L21 AlCu2Sc, scandium-site tantalum, site fraction 1/8 by r²SCAN -> unit-cell edge length a 6.146 angstrom, mean dopant–neighbour distance over the 8 closest atoms 2.614 angstrom, change in average atomic volume -0.855 %
HgNaRb2F6 in I4/m by LDA (remark: doubtful: the average over energy may be far from the value at the Fermi level itself, and can even change the other way) -> N(E) within ~0.4 eV of EF 0.503 states/eV per atom
Pd3Cd in P63/mmc by PET-MAD-S 1.6 (machine-learned potential) -> elastic tensor component C44 39.81 GPa, isotropic Poisson ratio (VRH) 0.372, aggregate compressional wave velocity VP 4.171 km/s, aggregate shear-wave velocity VS 1.881 km/s, elastic-constant Debye temperature TD 251.2 K
Ti4N2AsSb in P-6m2, arsenic-site silicon, site fraction 1/4 by r²SCAN -> unit-cell edge length a 3.209 angstrom, lattice constant c 12.26 angstrom, mean dopant–neighbour distance over the 6 closest atoms 2.615 angstrom, change in average atomic volume -0.252 %
T′-Ni3La4O8 by PBEsol+DMFT -> largest long-lived d-shell local moment in the paramagnetic state 0.469 μ_B, max. instantaneous d moment 1.054 μ_B
NiIr2La2 in Immm by LDA (remark: doubtful: it includes the strain energy of another functional's geometry) -> formation energy from the elements -0.5 eV/atom
Ti5Ge3 in P63/mcm, germanium-site lead, site fraction 1/12 by AM05 (remark: doubtful: it includes the strain energy of another functional's geometry) -> substitution energy E_sub 2.3 eV
Ti2Si3C5 in Cm by PBEsol -> formation energy from the elements -0.1 eV/atom
GaIn2PAs2 in Pm, neutral phosphorus-on-arsenic antisite (site 1 of 4), 24-atom host supercell by r²SCAN -> average nearest-neighbor outward relaxation at the defect site -0.052 angstrom, maximum change in position of a host atom 0.070 angstrom
MoW2Nb3 in P4mm by PET-OMAD-S (machine-learned potential) -> bulk elastic modulus 207 GPa
AlGaZn2La(100) surface in Imm2, 10.5 Å thick layer by r2SCAN+SOC -> E_vac − EF 3.9 eV
MnNi5Ga2 in Fmmm by PBEsol -> total magnetic moment per atom 0.5 μB/atom
Nb2Co3Sn in P63/mmc, (10-10) surface, 4.3 Å film by r²SCAN -> surface energy γ 2.4 J m⁻²
SnGe7Se3Te5 in Pm, neutral Ge vacancy (site 1 of 7), 32-atom cell, from the pure elements by HSE06 (remark: doubtful: it includes the strain energy of another functional's geometry) -> defect formation enthalpy ΔHf 0.2 eV
ordered In0.2Al0.8N in I-4, nitrogen-site carbon (next to 3 Al and 1 In), site fraction 1/20 by PBE0-1/3 (remark: doubtful: the cell isn't fully relaxed) -> calculated largest Eg near the Fermi energy 2.931 eV, calculated energy separation between the highest filled and lowest empty states 2.931 eV, net μ_spin per cell 1 μ_B, maximum spin magnetic moment on a single atom 0.431 μ_B; vs measured: In0.2Al0.8N (alloy, P63mc): band gap = 4.24 eV (film, along c, 300 K, spectroscopic ellipsometry)
Ca, slab cut parallel to the (0001) plane, ca. 13 Å thick, outermost calcium exchanged for lanthanum by HISS+SOC -> N(E) within ~0.2 eV of EF 1.670 states/eV per atom
CuPt2SrSi2(10-10) surface in P-3m1, 10.8 Å thick layer by HSEsol (remark: doubtful: it includes the strain energy of another functional's geometry) -> surface energy γ 1.8 J m⁻²
Ta7ZrC4 in P3m1 by r²SCAN -> formation energy from the elements -0.7 eV/atom
Au2Ag7 in P-31m, Ni substituting for Au, 16.7% Ni by r²SCAN -> unit-cell edge length a 5.003 angstrom, lattice constant c 7.073 angstrom, mean dopant–neighbour distance over the 12 closest atoms 2.843 angstrom, change in average atomic volume -1.666 %
Sr2MgSn in Fm-3m by PET-MAD-S 1.6 (machine-learned potential) -> bulk elastic modulus 25 GPa
Li4SnPbI8 in P-1 by PBEsol (remark: doubtful) -> direction-averaged hole mass mh (harmonic mean) 0.549 m₀
Zn8AuMg3 in Cm by r²SCAN -> N(E) within ~0.4 eV of EF 0.220 states/eV per atom
HfGeN2O in Cm, nitrogen-site carbon (next to 2 Ge and 1 Hf), site fraction 1/14 by HSE06 -> calculated largest Eg near the Fermi energy 2.774 eV, calculated energy separation between the highest filled and lowest empty states 2.774 eV, net μ_spin per cell 1 μ_B
Au2RbPSe4(100) surface in I222, 12.8 Å thick layer by PBEsol+D3(BJ) -> calculated minimum vertical band gap 1.747 eV